First-principles data

* orthorhombic Ti3MoN2 [Imm2]: PET-OMAD-S (machine-learned potential) volume 12.1 Å3/atom
* cubic NbMoCo4 [F-43m], -2.4% equibiaxial strain in (001): GGA-PBEsol volume 11.6 Å3/atom
* orthorhombic HfO2 (hafnium(IV) oxide) [Pbca]: MACE-MPA-0 (machine-learned potential) volume 13.3 Å3/atom; vs observed: volume = 11.04 Å³/atom (diffraction)
* alpha-tin(II) oxide, input structure: Cmce, No. 64: rev-vdW-DF2 volume 17.9 Å3/atom; vs observed: volume = 17.46 Å³/atom (diffraction)
* trigonal PbSi5C5Sn [P3m1]: rev-vdW-DF2 volume 13.6 Å3/atom
* hexagonal zinc thioindate [P63mc]: PET-OMat-S+D3(BJ) (machine-learned potential) volume 22.7 Å3/atom; vs observed: volume = 22.63 Å³/atom (diffraction)
* orthorhombic SnMoS4 [Imma], at 1.5 GPa: WC volume 21.4 Å3/atom
* orthorhombic Zn3CTe [Pmmm], at 16 GPa: PET-OMAD-S (machine-learned potential) volume 14.8 Å3/atom
* orthorhombic Ag5PS4Cl2 [Amm2], -0.8% equibiaxial strain in (010): PET-OMat-S (machine-learned potential) volume 22.0 Å3/atom; vs observed: unstrained Ag5PS4Cl2 (Amm2): volume = 21.53 Å³/atom (diffraction)
* tetragonal KCuVN2 [P-4m2], -2% [110] uniaxial strain: GGA-PBEsol volume 14.7 Å3/atom
* tetragonal Ba2TiSnO6 [P4/mmm], +1% [001] uniaxial strain: rigid-ion Morse (force field) volume 13.5 Å3/atom
* orthorhombic magnesium germanium nitride, -0.75% [001] uniaxial strain: GGA-PBEsol volume 11.7 Å3/atom
* cubic LiLu4AlTe8 [F-43m]: MACE-MPA-0 (machine-learned potential) volume 33.1 Å3/atom
* KLaRu2O6 [I-42m], -0.75% biaxial strain in the (001) plane: GGA-PBEsol volume 11.8 Å3/atom
* rhombohedral GeSi3 [R3m], +3% equibiaxial strain in (0001): r2SCAN+rVV10 volume 21.7 Å3/atom
* Fe2Co3PtNi6 [Pm], -1% biaxial strain in the (010) plane: SevenNet-0 (machine-learned potential) volume 11.3 Å3/atom
* W3Al [Pm-3n]: r²SCAN volume 15.4 Å3/atom
* BaBe3O4 [P-62c]: MACE-MPA-0 (machine-learned potential) volume 11.1 Å3/atom
* SrFe2Bi2 [I4/mmm]: SevenNet-0 (machine-learned potential) volume 24.1 Å3/atom
* monoclinic Na2TaO3 [C2/m]: r²SCAN volume 11.6 Å3/atom
* trigonal In8Te2Se3S3 [P3m1], +1.6% [1-100] uniaxial strain: PET-MAD-S 1.6+D3(BJ) (machine-learned potential) volume 29.9 Å3/atom
* cubic Na4Br3Cl [Pm-3m], +1% equibiaxial strain in (001): r²SCAN volume 25.5 Å3/atom
* trigonal Lu2ScGa9 [P-3m1]: GGA-PBE volume 18.4 Å3/atom
* orthorhombic LaSbAs2I2 [Pmm2], at 4 GPa: LDA volume 28.5 Å3/atom
* wurtzite gallium(III) antimonide: PET-OMAD-S (machine-learned potential) volume 28.5 Å3/atom
* rhombohedral Ga3Al2As4Sb [R3m], +1.6% equibiaxial strain in (0001): PET-MAD-S 1.6 (machine-learned potential) volume 24.7 Å3/atom
* cubic Ti2Ni21C6 [Fm-3m]: GGA-PBE volume 9.6 Å3/atom
* trigonal PbGe11 [P3m1]: RPBE volume 27.0 Å3/atom
* cubic Al4Sb3P [P-43m]: PBE+D3 volume 27.0 Å3/atom
* rhombohedral Na2TaNbO6 [R3], +0.75% [0001] uniaxial strain: GGA-PBE volume 12.3 Å3/atom
* trigonal WMoAl10 [P312], at 4 GPa: EAM (force field) volume 16.1 Å3/atom
* cubic BaSrHfZrO6 [F-43m], +2% equibiaxial strain in (001): r²SCAN volume 14.8 Å3/atom